DFT results

formula  symmetry  experiment  theory  cell volume per atom [Å3/atom]
Mn<sub>3</sub>Tb<sub>4</sub>GeO<sub>14</sub>  R-3m, No. 166  -  r²SCAN+rVV10  11.1
Zn<sub>2</sub>NiTi  F-43m, No. 216  -  DFT (r2SCAN)  13.1
SnRbGe<sub>2</sub>As<sub>3</sub>  Pnma, No. 62  -  DFT (r2SCAN)  29.5
TaV2Se6  P-31m  -  r²SCAN+rVV10  21.6
InNb2O6  C2/m  -  DFT (r2SCAN)  13.5
WMgSiO<sub>6</sub>  P312, No. 149  -  DFT (r2SCAN)  9.3
Mn<sub>4</sub>CaO<sub>5</sub>  R-3m, No. 166  -  r²SCAN+U  11.5
Ga<sub>3</sub>N<sub>2</sub>O<sub>2</sub>F<sub>11</sub>  P2<sub>1</sub>/c, No. 14  -  r²SCAN+rVV10  12.1
Ta<sub>2</sub>Ti<sub>2</sub>ZnCu<sub>2</sub>O<sub>12</sub>  Pnnn, No. 48  -  r²SCAN+U  10.9
V<sub>6</sub>Mg<sub>5</sub>O<sub>10</sub>F<sub>2</sub>  P4/mmm, No. 123  -  r²SCAN+U  10.1
SnAlPt  F-43m, No. 216  -  r²SCAN+rVV10  19.4
dimanganese nitride  P4<sub>2</sub>/mnm, No. 136  -  DFT (r2SCAN)  11.4
Ba7Ir6O19  C2/m  volume 14.58 Å³/atom (diffraction)  DFT (r2SCAN)  14.5
half-Heusler PtScSb  -  -  DFT-PBEsol  20.9
Au<sub>5</sub>Sc<sub>6</sub>  Immm, No. 71  -  DFT (r2SCAN)  20.6
SrRu2H6  Fd-3m  -  hybrid DFT (HSE06)  8.9
Os<sub>3</sub>MoSc<sub>2</sub>  P-3m1, No. 164  -  r²SCAN+rVV10  15.7
TaSc<sub>4</sub>N<sub>5</sub>  C2/m, No. 12  -  DFT (r2SCAN)  11.1
ordered W<sub>0.875</sub>Mo<sub>0.125</sub>Te<sub>2</sub>  Pm, No. 6  -  hybrid DFT (HSE06)  28.6
AgPd  P6<sub>3</sub>/mmc, No. 194  -  DFT (r2SCAN)  16.0
Hf<sub>3</sub>GaN<sub>2</sub>  P6<sub>3</sub>/mmc, No. 194  -  r²SCAN+rVV10  14.0
ThPo<sub>2</sub>Te<sub>3</sub>  Cmcm, No. 63  -  r²SCAN+D4  40.9
Li<sub>4</sub>ON<sub>2</sub>  Immm, No. 71  -  DFT (r2SCAN)  9.1
Sc<sub>3</sub>Cu<sub>2</sub>AgTeSe<sub>5</sub>  P31m, No. 157  -  DFT (r2SCAN)  22.8